Computed values

formula & symmetry & case & method & remark & result & experiment \\
\hline
Sc$_2$YLuO$_6$ & Imm2, No. 44 & - & MACE-MPA-0 (machine-learned potential) & - & lowest optical phonon at the zone centre (negative if imaginary) -100.8 cm⁻¹ & - \\
Al$_4$LuCaGe$_4$ & P2/m, No. 10 & - & GGA-PBE & - & formation energy -0.38 eV/atom & - \\
In$_3$ScC$_3$ & P$\bar{6}$m2, No. 187 & - & r²SCAN & - & density of states within about 0.2 eV of the Fermi level 0.648 states/eV per atom & - \\
ordered MgS$_{0.5}$Se$_{0.5}$ & P$\bar{4}$m2, No. 115 & - & GGA-PBE & - & volume 24.9 Å³/atom & - \\
Ba3SnS5 & I4/mcm & +3% biaxial strain in the (001) plane & GGA-PBEsol & - & strain normal to the (001) plane -2.738 % & - \\
β-LaSc3B4O12 & R32 & -1% uniaxial strain along [1-100] & GGA-PBEsol & - & volume 11.0 Å³/atom & unstrained LaSc3B4O12 (Cc): volume = 11.10 Å³/atom (diffraction) \\
NbVC & P3m1 & +1.5% biaxial strain in the (11-20) plane & r²SCAN & - & density of states within about 0.2 eV of the Fermi level 0.402 states/eV per atom & - \\
In$_2$PN & P3m1, No. 156 & - & GGA-PBE & - & density 5.433 g/cm³; mean distance to the nearest neighbour 2.296 Å; lattice constant a 3.875 Å; lattice constant c 6.454 Å; mean distance from the N site to its 4 nearest neighbours 2.283 Å & - \\
PdIr2GeSi2 & P4mm & at 4 GPa & GGA-PBEsol & - & lattice constant a 3.295 Å; lattice constant c 15.35 Å; density 12.35 g/cm³; mean distance to the nearest neighbour 2.443 Å; mean distance from the Ir site to its 10 nearest neighbours 2.680 Å & - \\
Ba2NiWO6 & Fm-3m & - & GGA-PBEsol & - & formation energy -2.37 eV/atom & - \\
BaPbRu2O6 & Imm2 & - & LDA & - & density of states within about 0.2 eV of the Fermi level 0.768 states/eV per atom; spin polarisation near the Fermi level 0.83 %; largest spin moment on one atom 0.571 μB & - \\
CaPdCdGa2 & P4/nmm & - & rev-vdW-DF2 & doubtful: it includes the strain energy of another functional's geometry & formation energy -0.53 eV/atom & - \\
fluorite-type CoSi$_2$ & Fm$\bar{3}$m, No. 225 & external pressure of 3 GPa & PW91 & - & lowest optical phonon at the zone centre (negative if imaginary) 330.3 cm⁻¹ & - \\
AlGaBAs$_3$ & P6$_3$mc, No. 186 & - & PBE+D3(BJ) & - & lattice constant a 3.505 Å; lattice constant c 20.12 Å; density 5.157 g/cm³; mean distance to the nearest neighbour 2.310 Å & - \\
Ni$_3$Co$_3$P$_2$As$_4$ & Cm, No. 8 & (010)-plane biaxial strain: -0.8% & GGA-PBEsol & - & density of states within about 0.4 eV of the Fermi level 0.456 states/eV per atom; energy relative to the unstrained cell 1.301 meV/atom; mean in-plane stress, positive in tension -1.916 GPa & - \\
TiBiO$_3$ & R$\bar{3}$c, No. 167 & - & GGA-PBEsol & - & volume 11.9 Å³/atom & - \\
Ga$_6$P$_3$As$_2$Sb & P1, No. 1 & - & MACE-MPA-0+D3(BJ) (machine-learned potential) & - & volume 22.3 Å³/atom & - \\
ordered CuIn$_{0.5}$Ga$_{0.5}$O$_2$ & P2/m, No. 10 & uniaxially strained by -3% along [100] & LDA & - & longest distance from In to its first shell of neighbours 2.132 Å; mean transverse strain 0.827 % & - \\
TaW & Cmmm & - & SevenNet-l3i5 (machine-learned potential) & - & bulk modulus 251 GPa & - \\
FeLiP & P4/nmm, No. 129 & - & BLYP & - & volume 14.0 Å³/atom & - \\
Li2TaNbO6 & R3 & +1% uniaxial strain along [0001] & GGA-PBEsol & - & lattice constant a 5.123 Å; lattice constant c 13.93 Å; density 6.036 g/cm³; mean distance to the nearest neighbour 1.931 Å; shortest distance from Nb to its first shell of neighbours 1.897 Å; longest distance from Nb to its first shell of neighbours 2.093 Å & - \\
Sn$_2$V & P6$_4$22, No. 181 & +3.6% [0001] uniaxial strain, lateral dimensions fixed & PET-OMat-S (machine-learned potential) & - & energy relative to the unstrained cell 11.89 meV/atom; uniaxial stress, positive in tension 5.159 GPa & - \\
MoW$_2$Ta$_2$S$_{10}$ & - & two-dimensional structure & PET-MAD-S 1.6 (machine-learned potential) & - & formation energy -1.06 eV/atom & - \\
ordered NiGe$_{0.5}$Si$_{0.5}$ & Pmc2$_1$, No. 26 & uniaxially strained by +1% along [001] & GGA-PBE & - & volume 13.0 Å³/atom & - \\